Simulation summary

We ran DFT (PBEsol) on Zr2FeRh in Cmmm (remark: doubtful: it relaxed to a cell whose proportions differ from the given one's by over 8%) and found that its magnetic moment is 0.18 Bohr magnetons per atom.
When InGaAl2N4 in R3m (under biaxial strain of -1.2% in the (0001) plane) is calculated with PBE0, the calculated smallest valence-to-conduction band gap at the same k-point is 2.852 eV.
When ScLu2TaO7 in Cmcm is calculated with r2SCAN meta-GGA, the hole effective mass mh* harmonically averaged over directions is 1.747 m_0 and the highest phonon frequency at q = 0 for the cell used in the calculation is 924.6 cm-1.
In experiments on LaFeO3 (Pnma), the volume is 12.14 Å³/atom (275 K, diffraction). When cubic perovskite lanthanum ferrite is calculated with DFT (PBEsol) (remark: doubtful), the average volume per atom is 11.0 Å3/atom.
We ran DFT-LDA on Ti2Se3 in R-3c (under biaxial strain of +1% in the (0001) plane) and found that its average volume per atom is 19.5 Å3/atom.
When Nb2Sn in Cmmm is calculated with HISS+SOC, the lowest ω_opt(Γ) (< 0 if imaginary) is 107.6 cm-1.
We ran r2SCAN meta-GGA on HgHf2Ti in P4/mmm (in the MgHf2Ti lattice) and found that its lowest ω_opt(Γ) (< 0 if imaginary) is 52.79 cm-1.
We ran PBEsol+DMFT on epsilon-titanium monoxide and found that its largest local d moment surviving at long times in the paramagnet is 0.024 μ_B, its largest instantaneous d-electron local moment is 1.476 μ_B and its quasiparticle mass enhancement is 1.215.
We ran r2SCAN meta-GGA on Cu2AlGaCl8 in C2 and found that its highest phonon frequency at q = 0 for the cell used in the calculation is 486.4 cm-1 and its ΔE_mix vs. I-4 CuGaCl4 and I-4 CuAlCl4 is -0.017 meV/atom.
When LaScRh in P4/nmm is calculated with PET-MAD-S 1.6 (machine-learned potential) (remark: doubtful: it relaxed to a cell whose proportions differ from the given one's by over 8%), the modulus of rigidity (Hill average) is 6.04 GPa, the E_VRH is 17.63 GPa, the elastic stiffness c11 is 78.86 GPa, the elastic stiffness c12 is 62.68 GPa, the elastic stiffness c13 is 64.06 GPa and the elastic stiffness c33 is 107.7 GPa.
We ran r2SCAN meta-GGA on PbHg2S3 in Cc and found that its average distance from the Pb site to its 4 nearest neighbors is 2.832 Å.
We ran r2SCAN+SOC on NiCu3 in Pm-3m (in the NiPt3 lattice) and found that its magnetic moment is 0.01 Bohr magnetons per atom.
When AsSb3Se4Te2 in R3m is calculated with HSE06 hybrid DFT, the calculated energy band gap is 0.57 eV.
When Zn2Hg4TeSe5 in Cm is calculated with r2SCAN meta-GGA (remark: doubtful: the gap is so narrow that the bands may be crossed or inverted), the calculated energy band gap is 0.07 eV.
As measured, unstrained InN (P63mc) has a band gap of 0.7 eV (approximate). When wurtzite InN in P63mc (-1.5% uniaxial strain along [1-100]) is calculated with HLE16, the calculated smallest valence-to-conduction band gap at the same k-point is 0.583 eV.
When MgVRh2 in P4/mmm is calculated with PET-OMat-S (machine-learned potential), the bulk modulus K is 134 GPa.
We ran HSE03 on CaCuPN in P4/nmm and found that its calculated energy band gap is 0.00 eV.
When SrSc2HfO6 in P-3m1 is calculated with DFT (PBEsol) (remark: doubtful), the hole effective mass mh* harmonically averaged over directions is 1.592 m_0.
We ran DFT-LDA on In2GaP3 in I-4m2 and found that its average volume per atom is 23.0 Å3/atom.
We ran rev-vdW-DF2 on CsKRb2Li4Te4 in I4mm (under biaxial strain of -1.5% in the (001) plane) and found that its calculated energy band gap is 2.14 eV.
We ran r2SCAN meta-GGA on Ca2LaTaO6 in R-3 and found that its D_calc is 5.698 g/cc, its mean NN distance is 2.105 Å, its unit-cell edge length a is 5.926 Å, its lattice parameter c is 14.26 Å and its average distance from the La site to its 6 nearest neighbors is 2.406 Å.
When copper monotelluride in P4_2/mnm is calculated with DFT (PBEsol), the calculated energy band gap is 0.00 eV.
We ran PET-OMAD-S (machine-learned potential) on CaRhGe3 in I4mm and found that its bulk modulus K is 89 GPa.
When CaZr2Ir2 in I4/mmm (-1.5% biaxial strain in the (001) plane) is calculated with HSE06 hybrid DFT, the lowest ω_opt(Γ) (< 0 if imaginary) is 103.2 cm-1.